Simulation summary

Formula & Space group & Case & Theory & Remark & Result & lab value \\
\hline
Hg3Zn5S8 & P3m1 & - & HSE06 & - & calculated smallest direct gap 1.352 eV & - \\
ZrSSe & Pnma & - & r2SCAN & - & formation energy -1.63 eV/atom & - \\
Si2Te & Cmcm & at 2 GPa & v2-sregTM & - & calculated band gap 0.00 eV & - \\
bismuth oxysulphide & Pnnm & - & mBEEF & - & calculated band gap 1.34 eV & - \\
SrLiAs & P63/mmc & - & HSE06 & doubtful & mean electron effective mass 0.41 m_e & - \\
Lu2WMo & P4mm & at the lattice parameters of Sc2WMo & r²SCAN-L & - & density of states within about 0.2 eV of the Fermi level 0.712 states/eV per atom; mean Fermi velocity 3.797 10⁵ m/s & - \\
dimercury diiodide & I4/mmm & - & TASK & - & calculated band gap 2.12 eV & band gap 2.37 eV (at 300 K, by optical absorption, on a single crystal) \\
CsKCd2As2 & P4mm & on the lattice of RbKCd2As2 & HSE06 & - & calculated smallest direct gap 1.120 eV & - \\
MgAl2SnO6 & R3 & - & MACE-MPA-0 (machine-learned potential) & - & elastic constant C44 83.71 GPa; Poisson's ratio (Hill average) 0.273; longitudinal speed of sound in a polycrystal 7.939 km/s; transverse speed of sound in a polycrystal 4.434 km/s; elastic Debye temperature 680.4 K & - \\
TaRuCo & P63/mmc & - & PET-OMat-S (machine-learned potential) & - & volume 13.9 Å³/atom & - \\
Zr4Si2CN & P-3m1 & (0001) in-plane biaxial strain of -1.5% & MS0 & - & volume 15.5 Å³/atom & - \\
Sr3CaN2Cl2 & R-3m & - & HSE06 & - & calculated smallest direct gap 2.351 eV & - \\